DFT results

cubic strontium samarium carbide (SrSm₃C) (No. 221) by PBEsol -> energy to lift an f electron into the empty bands, in the Hubbard-I limit 5.2 eV
orthorhombic calcium manganese zinc germanide (CaMn₄Zn₄Ge₄) (No. 44) by r²SCAN -> density 6.45 g/cm³, energy above competing phases 128 meV/atom, cohesive energy 2.93 eV/atom, states at Fermi level 0.44 per eV per atom
triclinic H2 Mg1 O4 (No. 2) by HSE06 -> calculated least direct gap 4.74 eV
α-FASnI3 (No. 38) by GW (G0W0 from HSE06) -> calculated band gap 1.6 eV
tetragonal Pd1 Rb2 S2 Se4 (No. 84) by r²SCAN+rVV10 -> net moment 0.0 μB/atom
monoclinic scandium hafnium titanium nitride (ScHf₂TiN₅) (No. 8) by r²SCAN -> energy above competing phases 26 meV/atom, cohesive energy 6.94 eV/atom
tetragonal intermetallic YV₄Fe₈ (No. 139) by PBE -> net moment 0.7 μB/atom
tetragonal Br1 Cl2 Cs1 Sn1 (No. 127) by HSEsol -> calculated least direct gap 1.03 eV, calculated band gap with spin-orbit coupling 0.89 eV, density 3.89 g/cm³, energy above competing phases 8 meV/atom; vs measured: Br1 Cl2 Cs1 Sn1 (alloy, Pm-3m): band gap = 2.42 eV (diffuse reflectance)